Simulation summary

[r²SCAN] LuCuSnS3 (P21/m): static εr = 23
[DD-r²SCANH] Li4ZnN2 (R-3m): calculated VBM–CBM gap = 2.7 eV
[vdW-DF-cx] B3PAsSb (P3m1): electron effective mass m* = 0.31 m_0
[PET-OMat-S (machine-learned potential)] HfTaNbAu (I4/mmm): Voigt–Reuss–Hill shear modulus = 49.66 GPa, E_Hill = 134.4 GPa, highest zone-center phonon frequency of the computed cell = 202.9 cm-1, mixing enthalpy with respect to P4/mmm Ta2NbAu and P4/mmm Hf2NbAu = -10.44 meV atom⁻¹, Poisson's ratio (Voigt–Reuss–Hill average) = 0.353, longitudinal sound speed in the polycrystalline material = 3.916 km s⁻¹
[MACE-MPA-0 (machine-learned potential)] MoMnFeAl (P4mm), +3.6% (100) biaxial strain: strain energy Es = 25.20 meV atom⁻¹, average in-plane stress (tensile positive) = 8.392 GPa
[optB88-vdW] Hf2TiCN2 (I4/mmm): DOS near EF (about ±0.2 eV) = 0.272 states/eV per atom
[r²SCAN+D3(BJ)] HgF (I4/mmm): cell volume per atom = 18 A^3/atom; vs lab value: volume = 18.25 Å³/atom (diffraction)
[PBEsol] Cu4Zn2Si2Se5S3 (P1): cell volume per atom = 19 A^3/atom
[r²SCAN] Sr2CaSbCl3 (P4/mmm): electron effective mass m* = 0.47 m_0
[PBEsol] BaNiO3 (barium nickelate) (P63mc): cell volume per atom = 13 A^3/atom; vs lab value: volume = 13.20 Å³/atom (diffraction)
[PET-OMat-S (machine-learned potential)] Ca2Rh3Mg (R-3m): cell volume per atom = 19 A^3/atom
[PBEsol+D3(BJ)] ordered HgS0.8Te0.2 (I-4m2) (remark: doubtful: it includes the strain energy of another functional's geometry): heat of formation = -0.2 eV/atom
[rev-vdW-DF2] TiNbSe4 (P-3m1): lowest optical phonon frequency at Γ (imaginary shown as negative) = 27.22 cm-1
[r²SCAN] Ge2N2O (Cmc21): bulk elastic modulus = 85 GPa
[HSE06] In3O4I (P4/mmm) (remark: doubtful: it includes the strain energy of another functional's geometry): heat of formation = -1.1 eV/atom
[SOGGA] B2NP (R3m): heat of formation = -0.4 eV/atom
[HSE06] NaAl2S3I (Cm), -1.5% (001) biaxial strain: calculated VBM–CBM gap = 3.4 eV
[r²SCAN] CrSe2 (Pa-3) (remark: without LO-TO splitting): ω_max(Γ) = 258 cm-1
[r²SCAN] CuHg2InSe4 (I-4), -0.5% (001) biaxial strain (remark: without LO-TO splitting): ω_max(Γ) = 210 cm-1
[r²SCAN+SOC] PdPt2Bi2 (R-3m), -1% (0001) biaxial strain: cell volume per atom = 21 A^3/atom
[OFR2] CrC2 (P6/mmm), at the lattice parameters of CrB2: total magnetic moment per atom = 0.8 Bohr magnetons per atom
[r²SCAN] ordered BaHf0.5Zr0.5Au2Ga2 (Imm2): crystal density = 9.721 g/cm³, nearest-neighbor distance averaged over all atoms = 2.805 Å, a-axis lattice constant = 4.482 Å, lattice parameter b = 15.77 Å, length of lattice vector c = 7.785 Å, mean interatomic distance between hafnium and its 12 nearest neighbouring atoms = 2.964 Å
[HISS] AgCuAl2S2Te2 (C2): calculated minimum direct band gap = 2.381 eV, hole eff. mass (directional harmonic avg.) = 0.465 m_0
[PBEsol] Fr2CuAgO4 (Amm2) (remark: doubtful): static εr = 8